Calculated properties

| Crystal | Symmetry | observed | Theory | Remark | Result |
|---|---|---|---|---|---|
| monoclinic LiCoAsO₄ (lithium cobalt arsenate) | P2₁/m | - | HSE06 | - | calculated direct band gap 4.09 eV |
| orthorhombic N₂O₃Zr₃ | Cmcm | - | HSE06 | - | calculated direct band gap 4.21 eV; calculated energy gap including spin-orbit interaction 4.08 eV |
| rhombohedral Mn₅O₈ | R-3m | - | r2SCAN+U | - | calculated direct band gap 1.03 eV |
| K2LiVSe4 | Fddd | - | HSE06 | - | calculated direct band gap 2.03 eV; calculated energy gap including spin-orbit interaction 2.02 eV |
| monoclinic Ba₂GeS₂Se₂ | P2₁/m | - | HSE06 | - | calculated direct band gap 2.87 eV; calculated energy gap including spin-orbit interaction 2.83 eV |
| monoclinic Ba₂HP | P2₁/c | - | HSE06 | - | calculated direct band gap 1.79 eV; calculated energy gap including spin-orbit interaction 1.80 eV |
| monoclinic F₈HgK₂Sr | P2/m | - | HSE06 | - | calculated direct band gap 1.57 eV; calculated energy gap including spin-orbit interaction 1.46 eV |
| monoclinic Cl₈CsRb₂Tc | P2/m | - | HSE06 | - | calculated direct band gap 1.81 eV |
| YCu3Se3 | R-3 | YCu3Se3 (trigonal, P-3): band gap 0.88 eV (thermal gap from conductivity) | HSE06 | - | calculated direct band gap 2.06 eV; calculated energy gap including spin-orbit interaction 1.89 eV |
| triclinic As₂FeO₇Rb | P-1 | - | HSE06 | - | calculated direct band gap 4.23 eV |
| Cu2U3S7 | P63 | - | HSE06 | - | calculated direct band gap 1.37 eV |
| monoclinic Ge₂NaO₆Tm | C2/c | - | HSE06 | 4f levels left out | calculated direct band gap 5.46 eV |
| Rb2PtClF3 | Amm2 | - | HSE06 | - | calculated direct band gap 3.99 eV; calculated energy gap including spin-orbit interaction 3.68 eV; calculated spin-orbit-corrected direct band-gap energy 3.83 eV |
| orthorhombic CaTiO₃ (calcium titanate) | Cmcm | CaTiO3 (orthorhombic perovskite, Pnma): smallest direct gap 3.5 eV (Gamma-Gamma, approximate); CaTiO3 (perovskite, Pnma): band gap 3.5 eV (approximate) | HSE06 | - | calculated direct band gap 3.67 eV; calculated energy gap including spin-orbit interaction 3.66 eV |
| tetragonal AuBr (gold(I) bromide) | P4₂/ncm | - | HSE06 | - | calculated direct band gap 2.53 eV; calculated energy gap including spin-orbit interaction 2.46 eV; calculated spin-orbit-corrected direct band-gap energy 2.46 eV |
| Li2GaMoF8 | Cmmm | - | r2SCAN+U | - | calculated direct band gap 4.30 eV |
| orthorhombic AlEuF₅ | Immm | - | r²SCAN | - | calculated direct band gap 0.81 eV |
| orthorhombic Cu₂F₈GdLi | I222 | - | HSE06 | - | calculated direct band gap 5.32 eV |
| wurtzite BAs | P63mc | BAs (F-43m): smallest direct gap 4.12 eV (298 K, ellipsometry); BAs (cubic (zinc blende), F-43m): band gap 1.82 eV (single crystal, 300 K, UV-visible absorption) | HSE06 | - | calculated direct band gap 2.98 eV; calculated energy gap including spin-orbit interaction 1.71 eV |
| tetragonal Ba₄Sb₄Si | P4₂/nmc | - | HSE06 | - | calculated direct band gap 0.54 eV; calculated energy gap including spin-orbit interaction 0.35 eV; calculated spin-orbit-corrected direct band-gap energy 0.39 eV |
| tetragonal Br₂F₄MoRb₂ | I4/mmm | - | HSE06 | - | calculated direct band gap 2.65 eV |
| orthorhombic BaClO₂Sb | Cmcm | - | HSE06 | - | calculated direct band gap 3.99 eV; calculated energy gap including spin-orbit interaction 3.96 eV; calculated spin-orbit-corrected direct band-gap energy 3.97 eV |
| rhombohedral Al₃O₇P | R3m | - | GW (G0W0@r2SCAN) | - | calculated direct band gap 9.09 eV; Z_VBM 0.82; quasiparticle renormalization factor Z at the CBM 0.87 |
| Mg6TiO8 | Fm-3m | - | HSE06 | - | calculated direct band gap 5.51 eV; calculated energy gap including spin-orbit interaction 5.47 eV |
| PbCeAg2Cl8 | P2/m | - | r2SCAN+rVV10 | - | calculated direct band gap 0.31 eV; calculated energy gap including spin-orbit interaction 0.23 eV |
| rhombohedral NaO₆Ra₃Ru | R-3c | - | r²SCAN | - | calculated direct band gap 1.64 eV; calculated energy gap including spin-orbit interaction 1.56 eV |
| Cs6Po2O | P-3m1 | - | r2SCAN+rVV10 | - | calculated direct band gap 1.94 eV; calculated energy gap including spin-orbit interaction 1.43 eV |
| Li2Sr2PuN4 | C2/m | - | HSE06 | - | calculated direct band gap 1.72 eV |
| Tl2ZnSiSe4 | I-42m | - | HSE06 | - | calculated direct band gap 1.02 eV; calculated energy gap including spin-orbit interaction 0.76 eV; calculated spin-orbit-corrected direct band-gap energy 0.81 eV |
| orthorhombic Bi₂K₂Pd | Cmcm | - | r2SCAN+rVV10 | - | calculated direct band gap 0.47 eV; calculated energy gap including spin-orbit interaction 0.40 eV |
| rhombohedral C₁₆H₁₃N₃O₃ | R3 | - | r2SCAN+rVV10 | - | calculated direct band gap 3.02 eV |
| orthorhombic Br₅CsPuRb₂ | Immm | - | HSE06 | - | calculated direct band gap 0.81 eV |